Computed values

cubic perovskite YAlO<sub>3</sub> | DFT-PBEsol (remark: without LO-TO splitting) | ω<sub>max</sub>(Γ) 796 cm-1
MoTe<sub>2</sub>, ultrathin sheet | DFT-PBEsol (remark: without LO-TO splitting) | ω<sub>max</sub>(Γ) 295 cm-1
B2 TiRu (Pm-3m) | DFT-PBE (remark: without LO-TO splitting) | ω<sub>max</sub>(Γ) 219 cm-1
orthorhombic Pt<sub>2</sub>NiSi<sub>6</sub> (Immm, #71) | SevenNet-l3i5 (machine-learned potential) (remark: without LO-TO splitting) | ω<sub>max</sub>(Γ) 340 cm-1
cubic HfN (Fm-3m, #225), on the lattice of NbN | DFT-PBEsol (remark: without LO-TO splitting) | ω<sub>max</sub>(Γ) 588 cm-1
hexagonal ordered W<sub>0.5</sub>Mo<sub>0.5</sub>S<sub>2</sub> (P-6m2, #187), -2% biaxial strain in the (0001) plane | DFT (LDA) (remark: without LO-TO splitting) | ω<sub>max</sub>(Γ) 480 cm-1
hexagonal MgTe (P6<sub>3</sub>mc, #186) | PET-MAD-S 1.6 (machine-learned potential) (remark: without LO-TO splitting) | ω<sub>max</sub>(Γ) 292 cm-1
tetragonal Ca<sub>3</sub>BiVO<sub>7</sub> (I4mm, #107) | PET-OMat-S (machine-learned potential) (remark: without LO-TO splitting) | ω<sub>max</sub>(Γ) 681 cm-1
rhombohedral ordered GaTe<sub>0.5</sub>Se<sub>0.5</sub> (R3m, #160), at 3 GPa | PBE+D3(BJ) (remark: without LO-TO splitting) | ω<sub>max</sub>(Γ) 302 cm-1
CuPt-ordered In2PAs (R3m), +1.5% biaxial strain in the (0001) plane | GFN1-xTB (tight binding) (remark: without LO-TO splitting) | ω<sub>max</sub>(Γ) 320 cm-1
SiGe (Pmma) | GFN1-xTB (tight binding) (remark: without LO-TO splitting) | ω<sub>max</sub>(Γ) 432 cm-1 [observed: Si0.5Ge0.5 (diamond-type random alloy, Fd-3m): highest zone-centre phonon = 490 cm⁻¹ (film, 300 K, Raman scattering)]
hexagonal NbRu (P-6m2, #187), on the lattice of MoRu | DFT-PBEsol (remark: without LO-TO splitting) | ω<sub>max</sub>(Γ) 242 cm-1
beta-tin Si (I41/amd), +4.5% uniaxial strain along [110] | GFN1-xTB (tight binding) (remark: without LO-TO splitting) | ω<sub>max</sub>(Γ) 265 cm-1 [observed: unstrained Si (diamond, Fd-3m): highest zone-centre phonon = 520.2 cm⁻¹ (single crystal, 298 K, Raman scattering)]
tetragonal NiCdInZn (P4mm, #99) | MACE-MPA-0 (machine-learned potential) (remark: without LO-TO splitting) | ω<sub>max</sub>(Γ) 168 cm-1
ScGaO3 (Cm), on the lattice of ScAlO3 | DFT-PBEsol (remark: without LO-TO splitting) | ω<sub>max</sub>(Γ) 757 cm-1
CdI2-type HfS<sub>2</sub>, -3% biaxial strain in the (0001) plane | MACE-MPA-0+D3(BJ) (machine-learned potential) (remark: without LO-TO splitting) | ω<sub>max</sub>(Γ) 350 cm-1 [observed: unstrained HfS2 (P-3m1): highest zone-centre phonon = 336 cm⁻¹ (single crystal, Raman scattering)]
1T-PtSe<sub>2</sub> (P-3m1, #164) | PBE+D3(BJ) (remark: without LO-TO splitting) | ω<sub>max</sub>(Γ) 217 cm-1
monoclinic Sc<sub>2</sub>YAlO<sub>6</sub> (Cm, #8) | MACE-MPA-0 (machine-learned potential) (remark: without LO-TO splitting) | ω<sub>max</sub>(Γ) 773 cm-1
tetragonal NbP (I4<sub>1</sub>md, #109), +1% biaxial strain in the (001) plane | MACE-MPA-0 (machine-learned potential) (remark: without LO-TO splitting) | ω<sub>max</sub>(Γ) 275 cm-1 [observed: unstrained NbP (I41md): highest zone-centre phonon = 391 cm⁻¹ (single crystal, Raman at room temperature)]
monoclinic Mg<sub>2</sub>ZnCl<sub>6</sub> (C2/m, #12), +1% biaxial strain in the (001) plane | PBE+D3(BJ) (remark: without LO-TO splitting) | ω<sub>max</sub>(Γ) 318 cm-1
Ruddlesden-Popper Sr<sub>2</sub>SnO<sub>4</sub> (I4/mmm, #139) | SevenNet-0 (machine-learned potential) (remark: without LO-TO splitting) | ω<sub>max</sub>(Γ) 641 cm-1
Ca2ZrSnO6 (P4/mmm) | SevenNet-0 (machine-learned potential) (remark: without LO-TO splitting) | ω<sub>max</sub>(Γ) 796 cm-1
trigonal Mg<sub>2</sub>ZnO<sub>3</sub> (P-3m1, #164), -1% uniaxial strain along [0001] | DFT-PBEsol (remark: without LO-TO splitting) | ω<sub>max</sub>(Γ) 618 cm-1
PbSi5N8 (R-3m) | GFN1-xTB (tight binding) (remark: without LO-TO splitting) | ω<sub>max</sub>(Γ) 735 cm-1
orthorhombic TiAl<sub>2</sub> (Cmmm, #65) | PET-OMat-S (machine-learned potential) (remark: without LO-TO splitting) | ω<sub>max</sub>(Γ) 346 cm-1
rhombohedral HfSiC<sub>2</sub> (R3m, #160), on the lattice of TiSiC2 | DFT-PBE (remark: without LO-TO splitting) | ω<sub>max</sub>(Γ) 891 cm-1
orthorhombic ordered Zr<sub>0.25</sub>Ti<sub>0.75</sub>O<sub>2</sub> (Cmmm, #65), +4.5% shear strain between [100] and [010] | SevenNet-l3i5 (machine-learned potential) (remark: without LO-TO splitting) | ω<sub>max</sub>(Γ) 754 cm-1
AlNbCo6 (P4/mmm) | SevenNet-l3i5 (machine-learned potential) (remark: without LO-TO splitting) | ω<sub>max</sub>(Γ) 273 cm-1
half-Heusler ScPtSb (F-43m) | DFT-r2SCAN (remark: without LO-TO splitting) | ω<sub>max</sub>(Γ) 230 cm-1
monoclinic TiTa<sub>2</sub>Nb<sub>2</sub>N<sub>5</sub> (C2/m, #12) | SevenNet-l3i5 (machine-learned potential) (remark: without LO-TO splitting) | ω<sub>max</sub>(Γ) 529 cm-1
orthorhombic TiSi<sub>2</sub> (Immm, #71) | DFT-r2SCAN (remark: without LO-TO splitting) | ω<sub>max</sub>(Γ) 325 cm-1
orthorhombic TiTa (Cmmm, #65), -1.6% uniaxial strain along [100] | DFT-PBEsol (remark: without LO-TO splitting) | ω<sub>max</sub>(Γ) 168 cm-1